Calculated properties

r²SCAN gives monoclinic Hf2TaNb2C5 (#12) (applied [100]–[010] shear of +2.25%) a mean density of states in a window of roughly ±0.2 eV centred on E_F of 0.304 states/eV per atom, an E_strain of 4.449 meV/atom and a shear stress τ of 5.468 GPa.
r²SCAN predicts that a sheet of PbO (remark: without LO-TO splitting) has a highest Γ-point phonon frequency of 536 cm^-1.
MEAM (force field) gives tetragonal MnFe2Co2Ni7 (#115) a frequency of the lowest Γ-point optical mode (negative values denote imaginary frequencies) of 101.2 cm^-1.
SevenNet-0 (machine-learned potential) predicts that rhombohedral Cu2NbSbO6 (#148) has a formation enthalpy of -1.42 eV/atom.
SevenNet-0 (machine-learned potential) predicts that tetragonal Sr2SnPbO6 (#99) has an average volume per atom of 15.0 A^3/atom.
revPBE predicts that B2 RuZr (Pm-3m) has an average volume per atom of 17.7 A^3/atom. Experiment gives it a volume of 17.16 Å³/atom (diffraction).
GGA-PBE gives orthorhombic NiGe (Pnma) a distance from Ge to its farthest first-shell neighbor of 2.524 Å.
MACE-MPA-0 (machine-learned potential) gives cubic LaCoO3 (#221) (at 5 GPa) an average volume per atom of 11.3 A^3/atom. Measurements on LaCoO3 (Pm-3m) at ambient pressure find a volume of 11.15 Å³/atom (diffraction).
GGA-PBEsol predicts that 39R-SiC (#160) (+3% isotropic strain within the (0001) plane) has a (0001) out-of-plane strain of -0.591 %.
PET-MAD-S 1.6 (machine-learned potential) gives hexagonal HgZnS2 (#186) an average volume per atom of 22.7 A^3/atom.
PBE+D3(BJ) gives rhombohedral Ni2STe (#160) (-1.2% isotropic strain within the (0001) plane) an average volume per atom of 16.4 A^3/atom.
r²SCAN predicts that monoclinic Mg2Cd2ZnHgTe6 (#5) (+0.5% isotropic strain within the (100) plane) has an electron effective mass m* of 0.12 m₀.
r2SCAN+rVV10 predicts that orthorhombic As (#64) (at 1 GPa) (remark: doubtful: it relaxed to a cell whose proportions differ from the given one's by over 8%) has a mean density of states in a window of roughly ±0.2 eV centred on E_F of 0.018 states/eV per atom.
GGA-PBEsol gives cubic KEuHfWO6 (#216) (at 4.5 GPa) a total magnetic moment per atom of 0.69 μ_B/atom.
DFT-LDA predicts that trigonal TiWS3Se (#156) (+0.75% isotropic strain within the (0001) plane) (remark: doubtful) has a mean density of states in a window of roughly ±0.2 eV centred on E_F of 0.285 states/eV per atom.
GGA-PBE gives trigonal ZnSiN2 (#156) (at 9 GPa) an average volume per atom of 10.3 A^3/atom.
r²SCAN gives hexagonal TiSiC2 (#186) (remark: doubtful: it includes the strain energy of another functional's geometry) a formation enthalpy of -0.23 eV/atom.
GFN1-xTB (tight binding) predicts that orthorhombic SiGe (#51) (-2.4% isotropic strain within the (100) plane) has an E_strain of 12.30 meV/atom and a mean in-plane normal stress in the tension-positive convention of -3.471 GPa.
GGA-PBEsol gives rhombohedral MgCdTe2 (#160) (remark: without LO-TO splitting) a highest Γ-point phonon frequency of 249 cm^-1.
GGA-PBE gives rhombohedral Ga5PAs4 (#160) (-0.5% isotropic strain within the (0001) plane) an average volume per atom of 23.0 A^3/atom.
r²SCAN gives NbRuCuAl (Pmmm) (+0.8% biaxial strain in the (001) plane) a calculated band-gap energy of 0.00 eV.
GGA-PBEsol predicts that half-Heusler LuNiBi (#216) (-1.5% isotropic strain within the (001) plane) (remark: without LO-TO splitting) has a highest Γ-point phonon frequency of 193 cm^-1.
GGA-PBE gives AlMoCo6 (P-6m2) (+0.8% biaxial strain in the (11-20) plane) a (11-20) out-of-plane strain of -0.684 %.
GGA-PBEsol predicts that HfZrN2 (P-6m2) has a mean density of states in a window of roughly ±0.4 eV centred on E_F of 0.262 states/eV per atom.